Computed values

We ran GGA-PBEsol on Ca3AsBr3 (space group No. 221) (lattice parameters set to Ca3AsCl3 values) and found that its shear modulus (Hill average) is 29.26 GPa, its Young's modulus (Hill average) is 74.43 GPa, its elastic constant C11 is 132.0 GPa, its elastic constant C12 is 15.59 GPa and its elastic constant C44 is 17.76 GPa.

When intermetallic LiCd (space group No. 227) (lattice parameters set to LiAl values) is calculated with PET-OMAD-S (machine-learned potential), the shear modulus (Hill average) is 21.06 GPa, the Young's modulus (Hill average) is 57.76 GPa, the elastic constant C11 is 83.23 GPa, the elastic constant C12 is 70.72 GPa, the elastic constant C44 is 44.50 GPa and the Poisson's ratio (Hill average) is 0.371.

We ran PET-OMAD-S (machine-learned potential) on B2Al2Sb3As (space group No. 160) and found that its shear modulus (Hill average) is 28.79 GPa, its Young's modulus (Hill average) is 75.66 GPa, its elastic constant C11 is 96.65 GPa, its elastic constant C12 is 45.01 GPa, its elastic constant C13 is 44.91 GPa and its elastic constant C33 is 162.9 GPa.

Experimentally, GeTe (R3m) has a shear modulus of 23.4 GPa (ultrasonic pulse-echo time of flight) and a Young's modulus of 58.5 GPa (rhombohedral, ceramic, 300 K, derived from ultrasonic sound velocities). When alpha-germanium monotelluride (space group No. 160) is calculated with GGA-PBE, the shear modulus (Hill average) is 24.42 GPa, the Young's modulus (Hill average) is 58.74 GPa, the elastic constant C11 is 88.43 GPa, the elastic constant C12 is 17.53 GPa and the elastic constant C13 is 17.99 GPa.